1. NbMoS2Se2 (P-6m2, No. 187): GFN1-xTB (tight binding) density of states within about 0.2 eV of the Fermi energy 0.856 states/eV per atom
2. ZrSnSe4 (P-3m1), +2% biaxial strain in the (0001) plane: r²SCAN+D3(BJ) computed minimum direct band gap 1.314 eV
3. GaLuO3 (R-3, No. 148): GGA-PBEsol mass per unit volume 8.464 g/cm3, average nearest-neighbour interatomic distance 2.002 Å, a 5.292 Å [experiment: GaLuO3 (phase not stated): density = 8.8 g/cm³]
4. Ni (Fm-3m): GGA-PBE a 3.516 Å, mass per unit volume 8.965 g/cm3, average nearest-neighbour interatomic distance 2.487 Å, shortest Ni nearest-neighbour distance 2.487 Å, first-shell Ni bond distance (max.) 2.487 Å [experiment: a = 3.524 Å (face-centered cubic, 300 K), density = 8.9 g/cm³ (fcc, 298 K)]
5. La3Ti2N3O4 (I-4m2, No. 119), -1.5% biaxial strain in the (001) plane: GGA-PBEsol a 3.846 Å, unit-cell parameter c 20.82 Å, mass per unit volume 6.669 g/cm3, average nearest-neighbour interatomic distance 2.134 Å, shortest La nearest-neighbour distance 2.349 Å, first-shell La bond distance (max.) 2.919 Å
6. Bi4NO4I (C2/m, No. 12): DFT-LDA E_form -0.7 eV atom⁻¹
7. MnFeNi (Imm2): MACE-MPA-0 (machine-learned potential) volume per atom 11 Å³ per atom
8. Cu2SbBr (P3m1): DFT-LDA volume per atom 22 Å³ per atom
9. NbC (niobium carbide) (P6_3/mmc, No. 194): PET-MAD-S 1.6 (machine-learned potential) E_form -0.6 eV atom⁻¹ [experiment: NbC (cubic, Fm-3m): formation enthalpy = -138.1 kJ/mol, or -0.7157 eV/atom (298 K)]
10. Nb5N6 (P63/mcm): MACE-MPA-0 (machine-learned potential) volume per atom 11 Å³ per atom [experiment: volume = 11.02 Å³/atom (diffraction)]
11. Cu2In2Bi (P3m1, No. 156): GGA-PBE density of states within about 0.2 eV of the Fermi energy 0.395 states/eV per atom
12. Sr3HfZrO7 (I4mm, No. 107): GGA-PBE mh* (harmonic average over directions) 1.370 m0